Compound; Space group; System; measured; Functional; Remark; Result
GeSiO₄; #5; uniaxial strain ε = +1.5% along [100]; -; DFT-PBE; -; "lattice parameter a 9.178 Å; unit-cell parameter b 5.025 Å; lattice parameter c 9.065 Å; density 2.841 g/cm3; average distance from each atom to its closest neighbor 1.678 Å; minimum first-shell distance around Si 1.645 Å"
bcc Li; -; -; shear modulus = 4.24 GPa, Young's modulus = 11.7 GPa (bcc), C11 = 13.9 GPa, C12 = 11.44 GPa (bcc, single crystal, 298 K), C44 = 8.82 GPa (single crystal, 300 K), Poisson's ratio = 0.359 (bcc); MEAM (force field); -; "G_H 10.20 GPa; VRH Young's modulus 25.18 GPa; C11 23.29 GPa; C12 12.07 GPa; C44 15.20 GPa; ν_H 0.234"
ZnO; #216; -; "ZnO (P63mc): transverse speed of sound = 2868 m/s (ceramic, conventionally sintered, extrapolated to zero porosity, ultrasonic velocity), Debye temperature = 414 K (calorimetric, T→0 limit from published cryogenic heat capacities); ZnO (wurtzite, P63mc): Poisson's ratio = 0.357 (single crystal, 293 K, Hill average from single-crystal constants, ultrasonic pulse); ZnO (zincite, P63mc): longitudinal speed of sound = 6.4 km/s"; LDA+U; -; "ν_H 0.367; aggregate compressional wave velocity V_P 6.082 km/s; transverse elastic wave velocity in the polycrystal 2.791 km/s; elastic-constant Debye temperature T_D 424.5 K"
AgInAsI; R3m; -; -; PBE+D3; -; calculated E_g (direct) 0.192 eV
In₃GaAl₂N₆; #8; -; -; PBE+D3; -; calculated E_g (direct) 0.843 eV
SnGeO₂; -; freestanding sheet; -; WC; doubtful; reciprocal of the direction-averaged inverse hole effective mass 3.947 m₀
NaLiMn₂O₄; #25; -; -; rSCAN; doubtful: it includes the strain energy of another functional's geometry; E_form -2.1 eV per atom
W₄S₅Se₃; #8; Cm ordering, 25% unlike pairs; -; r²SCAN+D3(BJ); -; volume per atom 19 Å³ per atom
TaGe; #225; -; -; DFT-PBEsol; -; "density 11.94 g/cm3; average distance from each atom to its closest neighbor 2.603 Å; lattice parameter a 5.205 Å; average distance from the Ta site to its 6 nearest neighbors 2.603 Å"
YTaAg₂Cu₈; #160; -; -; SevenNet-l3i5 (machine-learned potential); -; E_form -0.1 eV per atom
Al₂AsSb; #160; -0.75% equibiaxial strain in (0001); -; PBEsol0; -; calculated bandgap 1.9 eV
SrB₆; #221; with the lattice vectors of LaB₆; -; MACE-MPA-0 (machine-learned potential); -; "G_H 90.54 GPa; VRH Young's modulus 228.9 GPa; C11 366.0 GPa; C12 59.44 GPa; C44 62.73 GPa"
Ag2FeF5; I41/amd; -; -; PBE+U; -; net magnetic moment μ 0.6 μB/atom
Li₂W₂O₇; #2; +1% equibiaxial strain in (001); unstrained Li2W2O7 (P-1): optical gap = 4.03 eV (powder, absorption onset in UV-Vis diffuse reflectance); HSE06@PBE; -; calculated E_g (direct) 5.436 eV
Ta₂SnS₆; #12; -; -; DFT (LDA); doubtful: it includes the strain energy of another functional's geometry; E_form -0.9 eV per atom
geikielite (MgTiO₃); #148; uniaxial strain ε = -3% along [112̄0]; -; DFT-PBEsol; -; mean transverse normal strain 0.963 %
LaScO₃; #140; at p = 10 GPa; LaScO3 (perovskite, Pnma) at ambient pressure: density = 5.786 g/cm³ (from unit-cell volume); DFT-PBEsol; -; "lattice parameter a 5.531 Å; lattice parameter c 8.016 Å; density 6.281 g/cm3; average distance from each atom to its closest neighbor 2.104 Å; minimum first-shell distance around La 2.431 Å; largest La–ligand distance in the first coordination shell 2.431 Å"
Bi2Te2Se; R-3m; -4.5% biaxial strain in the (0001) plane, other dimensions held; Bi2Te2Se (R-3m): band gap = 0.3 eV (n-type); DFT (LDA); doubtful: the gap is so narrow that the bands may be crossed or inverted; calculated E_g (direct) 0.104 eV
IrCo; #166; -; -; DFT-PBE; not the ground state; volume per atom 13 Å³ per atom
HfTaC₂; #10; uniaxial strain ε = +3.6% along [100]; -; DFT (LDA); -; near-Fermi-level density of states (DOS, window half-width ≈ 0.4 eV) 0.270 states/eV per atom
Fe₃Co₃S₈; #166; -; -; DFT-PBE; -; net magnetic moment μ 0.2 μB/atom
Cs₂YAgF₆; #225; +4.5% equibiaxial strain in (110); -; DFT (r2SCAN); -; "energy relative to the unstrained structure 12.26 meV/atom; average in-plane normal stress (+ tensile, − compressive) 2.129 GPa"
BaCaHf₂O₆; #123; -; -; rev-vdW-DF2; -; conduction-band effective mass 0.49 m₀
NbAl5; P-3m1; -; -; DFT-PBE; -; near-Fermi-level density of states (DOS, window half-width ≈ 0.4 eV) 0.482 states/eV per atom
cubic K3Sb; Fm-3m; at 0.5 GPa; -; MACE-MPA-0 (machine-learned potential); without LO-TO splitting; ω_max(Γ) 130 cm^-1
GeBi₂Te₄; #166; at p = 8 GPa; GeBi2Te4 (R-3m) at ambient pressure: highest zone-centre phonon = 159.8 cm⁻¹ (single crystal, 4 K, Raman scattering); GFN1-xTB (tight binding); without LO-TO splitting; ω_max(Γ) 191 cm^-1
PtCu2Al; R-3m; -; -; DFT-PBE; -; volume per atom 13 Å³ per atom
Y₂CoAg; #123; -; -; PET-OMat-S (machine-learned potential); -; volume per atom 21 Å³ per atom
orthorhombic MgGeN2; Pna21; +1% biaxial strain in the (001) plane; -; DFT-PBEsol; -; volume per atom 12 Å³ per atom
CdMgSSe; Pmm2; -; -; DFT-PBE; -; volume per atom 26 Å³ per atom
NbWS₃Te; #156; -3% equibiaxial strain in (0001); -; DFT (LDA); -; near-Fermi-level density of states (DOS, window half-width ≈ 0.2 eV) 0.340 states/eV per atom
Mg₃FeSi₂O₈; #26; uniaxial strain ε = +1.5% along [010]; -; DFT (r2SCAN); -; "lattice parameter a 5.998 Å; unit-cell parameter b 4.821 Å; lattice parameter c 10.18 Å; density 3.529 g/cm3; average distance from each atom to its closest neighbor 1.757 Å; minimum first-shell distance around Mg 2.052 Å"